Computed values

4H-ZnS [P6_3mc], biaxially strained by +1.5% in the (0001) plane, cell otherwise fixed by PBEsol => static dielectric constant κ 9 [measured: unstrained ZnS (cubic (-43m), F-43m): static permittivity = 8.37]
Ag2GaAlS4 [I-4] by PET-OMAD-S (machine-learned potential) (remark: without LO-TO splitting) => highest-frequency Γ mode without LO–TO splitting 420 cm⁻¹
In3AlO6 [R3] by PBE => calculated band gap 1.6 eV
SnZnO2 [P4mm] by SevenNet-l3i5 (machine-learned potential) (remark: doubtful: it includes the strain energy of another functional's geometry) => formation energy -1.1 eV/atom
MgZnO2 [P-6m2], -1.5% (10-10) biaxial strain by GW (G₀W₀@LDA) => calculated band gap 3.4 eV [measured: MgZnO2 (alloy, P63mc): band gap = 4.5 eV (film)]
HfNb2CN2 [C2/m] by PBEsol => density 10.17 g/cm3, mean nearest-neighbor separation 2.186 angstrom, cell length a 5.428 angstrom, lattice parameter b 9.520 angstrom, lattice parameter c 5.400 angstrom, cell angle beta (conventional cell) 108.8 °
Ta2W3CN4 [Amm2], uniaxially strained by -0.5% along [001] by revPBE => density of states within about 0.2 eV of the Fermi energy 0.326 states/eV per atom
Ga-I, -1% (100) biaxial strain by PBE => density of states within about 0.2 eV of the Fermi energy 0.235 states/eV per atom, average Fermi velocity 7.653 10⁵ m/s
GeO2 [Fm-3m] by LDA => energy difference ΔE vs. the rutile-type polymorph 665.9 meV atom⁻¹
Mg2HfGeO6 [R3] by mBJ => electron effective mass m* 0.60 m0
Sr2HfSnO6 [I4/m], +3% (001) biaxial strain by PBEsol => ΔE vs. the undeformed cell 20.22 meV atom⁻¹, average in-plane stress (tensile positive) 8.021 GPa
CdMnTe2 [Cm] by PBEsol => maximum local spin moment 4.005 μ_B
NaAgIn2S4 [C2/m] by HSE06@PBE => calculated minimum vertical band gap 2.030 eV
IrPt2PdSi4 [Pm] by WC => density of states within about 0.2 eV of the Fermi energy 0.244 states/eV per atom
VRuN2 [P-6] by LDA => calculated band gap 0.0 eV
AlVTe4 [P-6m2] by PBE+D3(BJ) => magnetic moment per atom 0.1 μ_B/atom